Simulation summary

When HfZrTiN3 [C2/c] is calculated with PBEsol, the V/N is 10.9 Å³/atom.

We ran PBE+D3(BJ) on HfSnSe3Te [Cm, No. 8] (biaxial ε∥ = +2%, (100) plane) and found that its V/N is 27.3 Å³/atom.

When TiCu [P4/mmm, No. 123] is calculated with PBE, the V/N is 14.7 Å³/atom. Experiment gives TiCu (P4/mmm) a volume of 14.08 Å³/atom (diffraction).

When CdHgS2 [P3m1, No. 156] (under uniaxial strain of -1% in the [11-20] direction) is calculated with PET-OMat-S (machine-learned potential), the V/N is 26.5 Å³/atom.

When Ti8Si5Ge3 [C2/m, No. 12] (biaxial ε∥ = -3%, (100) plane) is calculated with optB88-vdW, the V/N is 15.3 Å³/atom.

We ran PBE on CuAl2-type Zr2Ni (under uniaxial strain of -1.5% in the [100] direction) and found that its V/N is 18.4 Å³/atom. Experiment gives unstrained Zr2Ni (I4/mcm) a volume of 18.47 Å³/atom (diffraction).

When CdIn2SiO6 [P-6m2] is calculated with MACE-MPA-0 (machine-learned potential), the V/N is 13.4 Å³/atom.

When Mo2IrCu [Pmm2, No. 25] (at a pressure of 8 GPa) is calculated with PBEsol, the V/N is 13.6 Å³/atom.

When Sn [C2/m] (at 0.5 GPa) is calculated with PBE, the V/N is 28.1 Å³/atom. When Sn (I41/amd) at ambient pressure is measured, the volume is 27.05 Å³/atom (diffraction).

When LiHAs2O6 [R32, No. 155] is calculated with PBE+D3(BJ), the V/N is 8.2 Å³/atom.

When SnGeSeTe [Pm, No. 6] (under uniaxial strain of -0.8% in the [010] direction) is calculated with rev-vdW-DF2, the V/N is 27.8 Å³/atom.

We ran PBEsol on KLaZr2O6 [Pmm2] (at 4 GPa) and found that its V/N is 13.6 Å³/atom.